Calculated properties

In4Se3S (space group P3m1), As substituting for S, 1 in 4 by DFT (LDA) (remark: doubtful: the moment doesn't fit the electron count, so bands are partly filled on this k-mesh) -> total spin moment per cell 0.549 μB, maximum spin magnetic moment on a single atom 0.107 μB
(112̄0)-oriented rhombohedral PTaC₂ surface (space group No. 160), 15.2 Å film by DFT-PBE (remark: doubtful: it includes the strain energy of another functional's geometry) -> surface energy γ 0.64 J m-2
marcasite-type RuSb2 (space group Pnnm), (010) surface, 10.0 Å film by DFT-PBEsol -> average nearest-neighbour interatomic distance 2.573 Å, film thickness measured between the outermost atomic centers 8.703 Å, min. internuclear distance 2.492 Å
skippenite (Bi₂Se₂Te) (space group No. 166), sheet, 1 layer by PBE+D3(BJ) -> average nearest-neighbour interatomic distance 2.941 Å, thickness d from the bottommost to the topmost atom 7.320 Å, a 4.199 Å
orthorhombic Zr₂HfTiO₈ (space group No. 71) by AM05 (remark: doubtful: it includes the strain energy of another functional's geometry) -> excess enthalpy over a mechanical mixture of Cmmm ZrTiO₄ and Cmmm ZrHfO₄ 2.337 meV per atom
(112̄0)-oriented rhombohedral CdGa₄As₄S surface (space group No. 160), 8.0 Å film by DFT (LDA) -> E_vac − E_CBM 3.98 eV
(100)-oriented orthorhombic ZrTiO₄ surface (space group No. 51), 5.8 Å film by DFT-PBE -> E_vac − E_CBM 4.08 eV
CoNb2O6 (space group C2/m) by DFT-PBEsol -> volume 11.9 Å3/atom; vs measured: CoNb2O6 (Pbcn): volume = 11.32 Å³/atom (diffraction)
(100)-oriented tetragonal SrHBr surface (space group No. 129), 8.4 Å film by DFT-PBEsol -> theoretical bandgap 3.70 eV
(112̄0)-oriented rhombohedral InBP₂ surface (space group No. 160), 7.3 Å film by DFT-PBEsol -> E_vac − E_CBM 4.49 eV
monoclinic As₂Sb₂SeTe₅ (space group No. 8), neutral Te-site vacancy (site 3 of 5), 30-atom cell, from the pure elements by PBE+D3 (remark: doubtful: it includes the strain energy of another functional's geometry) -> defect formation enthalpy ΔH_f 1.52 eV
Cd2AsCl (space group R3m) by DFT-PBEsol -> a 4.416 Å, lattice constant c 20.46 Å, mass per unit volume 4.834 g cm⁻³, average nearest-neighbour interatomic distance 2.601 Å, min. internuclear distance 2.536 Å
CdI2-type MgCl₂, neutral Li at an interstitial site, under +1% of biaxial strain in the (0001) plane, 27-atom cell, Mg-rich by MACE-MPA-0+D3(BJ) (machine-learned potential) -> defect formation enthalpy ΔH_f -1.08 eV
(110)-oriented chalcopyrite CuGaSe₂ surface, 11.9 Å film by WC -> valence band maximum below the vacuum level 5.15 eV
Si2N2O (space group Cmc21), (010) surface, 5.5 Å film by DFT-PBE -> surface energy γ 1.99 J m-2
orthorhombic ThWB₄ (space group No. 65), La-for-Th substitution, 1 in 4 by r2SCAN+SOC (remark: doubtful: it includes the strain energy of another functional's geometry) -> substitution energy 0.43 eV
(111)-oriented L12 Ni₃Mn surface (space group No. 221), 8.1 Å film by DFT-PBEsol -> magnetic moment per atom 1.28 μB per atom
Na2SbNbO6 (space group R-3) by DFT-PBE -> volume 12.1 Å3/atom
MoWS4 (space group P-6m2), Sb substituting for Mo, 1 in 4 by PBE+D3(BJ) -> substitution energy 5.40 eV
monoclinic HfTi₃O₈ (space group No. 3), neutral Ti-site vacancy (site 3 of 3), 24-atom cell, from the pure elements by PET-OMat-S+D3(BJ) (machine-learned potential) -> defect formation enthalpy ΔH_f 15.44 eV
orthorhombic HfZrTi₄V₂Si₈ (space group No. 65) by MS2 (remark: doubtful: it includes the strain energy of another functional's geometry) -> ΔH_f -0.36 eV per atom
(110)-oriented beta-Co surface, 4.9 Å film by DFT-PBE (remark: doubtful) -> average nearest-neighbour interatomic distance 2.346 Å, film thickness measured between the outermost atomic centers 3.392 Å, min. internuclear distance 2.346 Å
tetragonal Cs₂CdCl₃F (space group No. 107) by DFT-PBE (remark: doubtful: the cell and its end members may not have kept one structure) -> excess enthalpy over a mechanical mixture of I4/mmm Cs₂CdCl₄ and I4/mmm Cs₂CdF₄ 43.91 meV per atom
trigonal VS₂ (space group No. 164), sheet, 1 layer by MACE-MPA-0 (machine-learned potential) (remark: doubtful: it includes the strain energy of another functional's geometry) -> ΔH_f -0.85 eV per atom